Crystal & Space group & Case & Theory & Remark & Result & experiment \\
\hline
strontium titanium trioxide & P4mm & - & PBE0 & - & calculated direct gap Eg,dir 4.398 eV & SrTiO3 (cubic perovskite): smallest direct gap = 3.75 eV (Γ-Γ) \\
Fe₂PdPtNi₄ & Pmm2 & - & PBEsol & - & density of electronic states g(E) within roughly 0.2 eV on either side of the Fermi level 0.822 states/eV per atom; spin polarisation in the vicinity of the Fermi level -61.17 %; highest spin moment of any atom 3.000 μB & - \\
Al5PAs4 & R3m & - & PET-OMat-S (machine-learned potential) & - & enthalpy of formation -0.5 eV atom⁻¹ & - \\
CuAu-ordered In₀.₅Ga₀.₅P & - & - & PBEsol & - & mean atomic volume 23 Å³ per atom & - \\
Se₃Cl₂ & P2₁/c & under uniaxial strain of +2.4% in the [100] direction & PBE+D3(BJ) & doubtful & hole effective mass (harmonic mean over directions) 1.224 m0 & - \\
cassiterite (tin(IV) oxide) & - & -2% equibiaxial strain in (110) & SevenNet-0 (machine-learned potential) & without LO-TO splitting & maximum zone-center phonon frequency (no LO-TO splitting) 749 cm⁻¹ & unstrained SnO2 (rutile, P42/mnm): highest zone-centre phonon = 777 cm⁻¹ (single crystal, B2g mode) \\
MgCdSSe & Pmm2 & under uniaxial strain of -0.5% in the [010] direction & PBEsol & - & maximum first-shell Mg–neighbour separation r_max 2.559 angstrom; mean transverse normal strain 0.183 % & - \\
PdNiGe2 & P21/c & -1.5% biaxial strain in the (001) plane & PBE & - & mean atomic volume 15 Å³ per atom & - \\
ordered Hf₁.₅Ti₁.₅C₂ & P3m1 & pressurized to 4 GPa & TPSS & - & density of electronic states g(E) within roughly 0.2 eV on either side of the Fermi level 0.402 states/eV per atom & - \\
SnAl4 & I4/mmm & - & MACE-MPA-0 (machine-learned potential) & - & bulk modulus 59 GPa & - \\
Nb₃Mo₃PtAl & R3 & under uniaxial strain of -1% in the [0001] direction & PBE & - & cell parameter a 7.231 angstrom; c 8.690 angstrom; D_calc 9.983 g/cm^3; average distance from each atom to its closest neighbor 2.595 angstrom; shortest center-to-vertex distance in the Mo coordination polyhedron 2.521 angstrom; maximum first-shell Mo–neighbour separation r_max 3.140 angstrom & - \\
cadmium germanium diphosphide & R3m & +3% equibiaxial strain in (0001) & LDA & - & mean atomic volume 23 Å³ per atom & unstrained CdGeP2 (I-42d): volume = 22.15 Å³/atom (diffraction) \\
PbCaHfZrO₆ & F4̄3m & - & PBEsol & doubtful & hole effective mass (harmonic mean over directions) 1.472 m0 & - \\
epsilon-FeSi & P213 & - & CHGNet 0.3.0 (machine-learned potential) & - & lowest Γ-point phonon frequency excluding acoustic modes (imaginary reported as negative) 70.36 cm⁻¹ & - \\
ordered Ge₁.₅Si₁.₅N₄ & Pm & -1% equibiaxial strain in (100) & PBEsol & - & electron effective mass m* 0.39 m0 & - \\
ordered Mg₀.₅Zn₀.₅Se & R3̄m & - & PBE & doubtful & static k value 49 & - \\
NiAl & C2/m & -2% biaxial strain in the (010) plane & EAM (force field) & - & energy relative to the unstrained structure 9.546 meV atom⁻¹; mean biaxial stress (tension positive) -6.282 GPa & - \\
Sr₂PbSnO₆ & C2/m & +1.5% equibiaxial strain in (001) & CHGNet 0.3.0+D3(BJ) (machine-learned potential) & - & energy relative to the unstrained structure 2.999 meV atom⁻¹; mean biaxial stress (tension positive) 2.216 GPa & - \\
TiRe & Cmmm & - & LDA & - & lowest Γ-point phonon frequency excluding acoustic modes (imaginary reported as negative) 217.4 cm⁻¹ & - \\
HfS3 & P21/m & +3% biaxial strain in the (001) plane & PBE+D3(BJ) & without LO-TO splitting & maximum zone-center phonon frequency (no LO-TO splitting) 515 cm⁻¹ & unstrained HfS3 (P21/m): highest zone-centre phonon = 527 cm⁻¹ (298 K, Ag mode, Raman) \\
InAlO₃ & C2/m & - & HSE06@PBE & - & calculated direct gap Eg,dir 4.394 eV & - \\
orthorhombic niobyl phosphate & - & under uniaxial strain of -1% in the [100] direction & PBEsol & - & electron effective mass m* 0.81 m0 & - \\
boron subarsenide (B₆As) & - & - & HSE06@PBE & - & calculated band gap 3.4 eV & band gap = 3.2 eV \\
Ta₃W₂Ru₅ & P2/m & - & PBE & - & calculated band gap 0.0 eV & - \\
double perovskite Ca₂NiWO₆ & - & - & PBE+U & - & highest spin moment of any atom 1.800 μB & ordered moment = 1.94 μB (for Ni, at 10 K, by neutron diffraction, on a powder) \\
Cd₂Sb₂Te₅ & P3̄m1 & uniaxially strained by +2.25% along [112̄0], zero transverse strain & PBE+D3(BJ) & - & average distance from each atom to its closest neighbor 2.988 angstrom; shortest center-to-vertex distance in the Cd coordination polyhedron 2.979 angstrom; maximum first-shell Cd–neighbour separation r_max 3.045 angstrom & - \\
Ga₃AlP₃As & R3m & +3% equibiaxial strain in (0001) & PBEsol & - & cell parameter a 4.004 angstrom; c 37.60 angstrom; D_calc 3.855 g/cm^3; average distance from each atom to its closest neighbor 2.381 angstrom; shortest center-to-vertex distance in the As coordination polyhedron 2.452 angstrom; maximum first-shell As–neighbour separation r_max 2.454 angstrom & - \\
hafnium(IV) chloride & P2/c & under uniaxial strain of -0.5% in the [001] direction & LDA & - & calculated band gap 3.7 eV & - \\
ordered Ga₀.₇₅In₀.₂₅As & P3m1 & - & PBEsol & - & enthalpy of formation -0.3 eV atom⁻¹ & - \\
MoSi₄C₅ & P3m1 & - & GFN1-xTB (tight binding) & - & second-order elastic constant C33 333.5 GPa; second-order elastic constant C44 62.71 GPa & - \\
cubic perovskite potassium cadmium trifluoride & - & - & MACE-MPA-0 (machine-learned potential) & - & mean atomic volume 18 Å³ per atom & KCdF3 (Pnma): volume = 16.13 Å³/atom (diffraction) \\
NbWS₄ & Cm & +1.2% equibiaxial strain in (100) & PBE+D3(BJ) & - & cell parameter a 11.88 angstrom; lattice parameter b 3.269 angstrom; c 5.676 angstrom; D_calc 6.182 g/cm^3; average distance from each atom to its closest neighbor 2.424 angstrom; shortest center-to-vertex distance in the S coordination polyhedron 2.412 angstrom & - \\